DFT results

r2SCAN-L run on tetragonal CdGa2PbAs4 (I-42m) finished: volume = 26.5 Å³ per atom
optPBE-vdW run on rhombohedral MnFeCoNi (R3m), under biaxial strain of +3% in the (0001) plane finished: theoretical band gap = 0.00 eV
r2SCAN+rVV10 run on Nb3Ru (Pm-3n), +0.5% uniaxial strain along [111] finished: theoretical band gap = 0.00 eV
LAK run on cubic CrRh3 (Pm-3m), under uniaxial strain of +3.6% in the [111] direction finished: theoretical band gap = 0.00 eV
HSE06+D3 run on triclinic C14H4Br10 (P-1), 1 GPa finished: volume = 17.0 Å³ per atom [measured: C14H4Br10 (P-1) at ambient pressure: volume 17.65 Å³/atom (273 K, diffraction)]
MS0 run on Hg3STe2 (P1) finished: harmonic mean of the directional hole effective masses = 0.745 m_e
OFR2 run on monoclinic Al6N2P3Sb (Pm) finished: reflectance at 589 nm = 28.40 %, index of refraction at 589 nm = 3.226, extinction coefficient at 589 nm = 0.407, index of refraction at 193 nm = 1.897, extinction coefficient at 193 nm = 2.501
DFT-r2SCAN run on TiVF6 (I4/mmm) finished: volume = 14.8 Å³ per atom